| Formula | Symmetry | System | measured | Method | Remark | Result |
|---|---|---|---|---|---|---|
| LaCoSn₆ | P4/mmm, No. 123 | under an applied pressure of 1 GPa | - | optB86b-vdW | - | average DOS within approximately ±0.2 eV of the Fermi level 0.793 states/eV per atom |
| antiperovskite Sc₃InN | - | - | volume 17.60 Å³/atom (diffraction) | vdW-DF-cx | - | V/N 17.5 Å3/atom |
| L12 Pd3Sn | Pm-3m | - | volume 15.61 Å³/atom (diffraction) | r2SCAN meta-GGA | - | V/N 16.1 Å3/atom |
| Ag₂AuSb₄ | C2/m, No. 12 | - | - | DFT-LDA | - | V/N 24.0 Å3/atom |
| L12 TiPd₃ | Pm3̄m, No. 221 | biaxial ε∥ = -3%, (111) plane | - | MEAM (force field) | - | E_strain 28.35 meV atom⁻¹; half-trace of the in-plane stress tensor (compression negative) -10.98 GPa |
| SrMg₂Ir₄Si₄ | I4̄2m, No. 121 | under uniaxial strain of -3% in the [100] direction | - | PET-MAD-S 1.6 (machine-learned potential) | - | E_strain 10.06 meV atom⁻¹; axial stress under uniaxial loading (tensile positive) -5.933 GPa |
| RuIrCo | P3m1, No. 156 | - | - | DFT-LDA | - | computed bandgap energy 0.00 eV |
| Mo₃Hg | Pm3̄n, No. 223 | - | - | r2SCAN meta-GGA | - | average DOS within approximately ±0.2 eV of the Fermi level 0.499 states/eV per atom |
| 6R-TaSe2 | R3m | +1% biaxial strain in the (0001) plane, other dimensions held | - | BEEF-vdW | - | average DOS within approximately ±0.2 eV of the Fermi level 0.648 states/eV per atom |
| Ag₂Cu₅ | C2/c, No. 15 | - | - | EAM (force field) | without LO-TO splitting | maximum zone-center phonon frequency (no LO-TO splitting) 223 cm-1 |
| Nb₂BiS₆ | C2/m, No. 12 | biaxial ε∥ = -1.5%, (001) plane | - | r2SCAN meta-GGA | - | lattice parameter a 11.43 Å; b 4.754 Å; c 8.434 Å; ρ_calc 4.676 g/cm³; average nearest-neighbor distance 2.447 Å; minimum first-shell distance around Nb 2.382 Å |
| BaSr₂Ti₃O₉ | P4/mmm, No. 123 | biaxial ε∥ = +0.5%, (100) plane | - | PET-OMAD-S (machine-learned potential) | - | E_strain 0.641 meV atom⁻¹; half-trace of the in-plane stress tensor (compression negative) 1.699 GPa |
| Fe2Ga2S5 | P63/mmc | - | - | PBEsol+DMFT | - | max. long-lived d moment (PM state) 0.708 μ_B; largest equal-time local magnetic moment of any d shell 1.720 μ_B; quasiparticle mass enhancement 1.880 |
| TiCoNiZn | F-43m | - | - | MS2 | - | average DOS within approximately ±0.2 eV of the Fermi level 0.869 states/eV per atom; Fermi-surface average of vF 2.643 10⁵ m/s |
| Cs₂MnF₆ | P3̄m1, No. 164 | biaxial ε∥ = +1%, (0001) plane | - | DFT (PBEsol) | - | largest on-site spin moment 2.698 μ_B; magnetocrystalline anisotropy K per atom (K > 0 for an easy axis) 0.009 meV atom⁻¹; Ku 0.078 MJ/m³; orbital moment of the most magnetic element -0.025 μ_B; E_strain 0.253 meV atom⁻¹; half-trace of the in-plane stress tensor (compression negative) 0.545 GPa |
| Cr₂Pd₃Pt₃ | Fmmm, No. 69 | FM ordering | - | r2SCAN meta-GGA | - | magnetic moment 0.73 Bohr magnetons per atom |
| C₁₂H₁₄Ru | P2₁2₁2₁, No. 19 | under an applied pressure of 1.5 GPa | - | rVV10 | without LO-TO splitting | maximum zone-center phonon frequency (no LO-TO splitting) 3133 cm-1 |
| Sr₃Sb₂O₈ | R3̄m, No. 166 | - | - | DFT (PBEsol) | - | electron effective mass 0.36 m_0 |
| Hf₈Co | I4/mmm, No. 139 | - | - | PBEsol+DMFT | - | max. long-lived d moment (PM state) 0.369 μ_B; largest equal-time local magnetic moment of any d shell 1.502 μ_B; quasiparticle mass enhancement 1.079 |
| SnAs₄Se₇ | P3̄m1, No. 164 | under uniaxial strain of -1.2% in the [112̄0] direction | - | r2SCAN+rVV10 | - | V/N 23.5 Å3/atom |
| NaFe₂Sb₂ | I4/mmm, No. 139 | - | - | DFT (PBEsol) | - | lowest Γ-point phonon frequency excluding acoustic modes (imaginary reported as negative) 79.75 cm-1 |
| Mn₂RuGa | P4/mmm, No. 123 | under an applied pressure of 8 GPa | - | SCAN | - | average DOS within approximately ±0.4 eV of the Fermi level 0.478 states/eV per atom; largest on-site spin moment 3.499 μ_B |
| ScFe₂Ga₄ | I4/mmm, No. 139 | under an applied pressure of 6 GPa | - | PBEsol+DMFT | - | max. long-lived d moment (PM state) 1.185 μ_B; largest equal-time local magnetic moment of any d shell 2.022 μ_B; quasiparticle mass enhancement 2.888 |
| Sc₃Nb₃Rh₄In₆ | Amm2, No. 38 | - | - | DFT (PBEsol) | - | average DOS within approximately ±0.4 eV of the Fermi level 0.604 states/eV per atom |
| PbN₃Br | P2₁/m, No. 11 | - | - | DFT-LDA | doubtful | electron effective mass 1.07 m_0 |
| GaB₅P₆ | P3m1, No. 156 | biaxial ε∥ = +1.5%, (101̄0) plane | - | r2SCAN meta-GGA | - | V/N 13.2 Å3/atom |
| V3CuN | Pm-3m | - | - | HSE06 hybrid DFT | - | average DOS within approximately ±0.2 eV of the Fermi level 0.603 states/eV per atom |
| PdS₂I₆ | P1̄, No. 2 | - | - | PET-MAD-S 1.6 (machine-learned potential) | doubtful: it includes the strain energy of another functional's geometry | formation energy -0.19 eV/atom |
| TaWNb₂Si₄As₄ | I4mm, No. 107 | - | - | r2SCAN meta-GGA | - | formation energy -0.49 eV/atom |
| TiSiC₂ | P6₃mc, No. 186 | under +2.4% shear between [0001] and [112̄0] | - | r2SCAN meta-GGA | - | computed bandgap energy 1.28 eV |
| Na2YLaTe4 | P2/m | - | - | N12-SX | doubtful | electron effective mass 0.42 m_0 |
| Nb₄V₄Ru₄Al₃Ga | P4̄3m, No. 215 | lattice fixed to that of Nb₄Mn₄Ru₄Al₃Ga | - | r2SCAN meta-GGA | - | average DOS within approximately ±0.4 eV of the Fermi level 0.197 states/eV per atom; degree of spin polarisation around EF -11.98 %; largest on-site spin moment 2.301 μ_B |